Q: What does rVV10 give for Bi4S7Sn [No. 164] (remark: without LO-TO splitting)?
A: The highest-frequency Γ mode without LO–TO splitting is 249 cm-1.

Task: estimate the PBEsol result for Be2C3 [No. 58] (remark: without LO-TO splitting).
Answer: highest-frequency Γ mode without LO–TO splitting 1862 cm-1

Task: estimate the HSE12 result for Rb4Li2BiSb [Amm2] (+3% uniaxial strain along [001], other dimensions held) (remark: without LO-TO splitting).
Answer: highest-frequency Γ mode without LO–TO splitting 409 cm-1

In experiments on ErVO4 (I41/amd), the highest zone-centre phonon is 890 cm⁻¹ (Raman).
Task: estimate the MACE-MPA-0 (machine-learned potential) result for ErVO4 (erbium vanadate) [No. 88] (remark: without LO-TO splitting).
Answer: highest-frequency Γ mode without LO–TO splitting 799 cm-1

Q: What does PET-MAD-S 1.6 (machine-learned potential) give for BeHgTe3Zn [No. 156] (remark: without LO-TO splitting)?
A: The highest-frequency Γ mode without LO–TO splitting is 461 cm-1.

Task: estimate the SG4 result for ClCsF [No. 139] (remark: without LO-TO splitting).
Answer: highest-frequency Γ mode without LO–TO splitting 408 cm-1

Q: What does vdW-DF3-opt1 give for SiTe2 [Ibam] (remark: without LO-TO splitting)?
A: The highest-frequency Γ mode without LO–TO splitting is 392 cm-1.

Q: What does r2SCAN give for Cd6Se2Te3S [C2] (remark: without LO-TO splitting)?
A: The highest-frequency Γ mode without LO–TO splitting is 218 cm-1.

Task: estimate the r2SCAN result for As4Ca2SiSn [No. 82] (remark: without LO-TO splitting).
Answer: highest-frequency Γ mode without LO–TO splitting 404 cm-1

Task: estimate the HSE03 result for NbTa4 [No. 166] (remark: without LO-TO splitting).
Answer: highest-frequency Γ mode without LO–TO splitting 174 cm-1

Q: What does MACE-MPA-0 (machine-learned potential) give for MnPtRhSc [No. 216] (remark: without LO-TO splitting)?
A: The highest-frequency Γ mode without LO–TO splitting is 237 cm-1.

Task: estimate the r2SCAN result for MgSnF6 [Fm-3m] (at 16 GPa) (remark: without LO-TO splitting).
Answer: highest-frequency Γ mode without LO–TO splitting 802 cm-1

Task: estimate the PBEsol result for Co2Si2Sn [No. 164] (remark: without LO-TO splitting).
Answer: highest-frequency Γ mode without LO–TO splitting 437 cm-1

Task: estimate the PET-OMat-S (machine-learned potential) result for ScAlO3 [Pmc21] (remark: without LO-TO splitting).
Answer: highest-frequency Γ mode without LO–TO splitting 842 cm-1

Task: estimate the PET-OMAD-S (machine-learned potential) result for Hf3NbBi2P2 [P3m1] (remark: without LO-TO splitting).
Answer: highest-frequency Γ mode without LO–TO splitting 406 cm-1

Q: What does EAM (force field) give for Ti3Mo3PtAl [R3] (remark: without LO-TO splitting)?
A: The highest-frequency Γ mode without LO–TO splitting is 376 cm-1.

Task: estimate the PBEsol result for AlGaTe3 [No. 161] (remark: without LO-TO splitting).
Answer: highest-frequency Γ mode without LO–TO splitting 260 cm-1

Task: estimate the PBEsol result for Sc4NS3 [Cmmm] (remark: without LO-TO splitting).
Answer: highest-frequency Γ mode without LO–TO splitting 422 cm-1

Task: estimate the rVV10 result for S5SeTaTi2 [No. 156] (under an applied pressure of 6 GPa) (remark: without LO-TO splitting).
Answer: highest-frequency Γ mode without LO–TO splitting 403 cm-1

Task: estimate the PET-OMat-S+D3(BJ) (machine-learned potential) result for PtS6Se2Sn3 [No. 156] (+1.2% uniaxial deformation along [11-20]) (remark: without LO-TO splitting).
Answer: highest-frequency Γ mode without LO–TO splitting 345 cm-1

Task: estimate the SevenNet-l3i5 (machine-learned potential) result for AuBaCaP [No. 216] (remark: without LO-TO splitting).
Answer: highest-frequency Γ mode without LO–TO splitting 139 cm-1

Q: What does MACE-MPA-0 (machine-learned potential) give for WAs2 (tungsten diarsenide) [No. 187] (remark: without LO-TO splitting)?
A: The highest-frequency Γ mode without LO–TO splitting is 277 cm-1.

Task: estimate the PBE0 result for KLaO2 [P63/mmc] (remark: without LO-TO splitting).
Answer: highest-frequency Γ mode without LO–TO splitting 451 cm-1

Task: estimate the PBEsol result for MgCdSSe [P3m1] (-1.5% biaxial strain in the (0001) plane) (remark: without LO-TO splitting).
Answer: highest-frequency Γ mode without LO–TO splitting 323 cm-1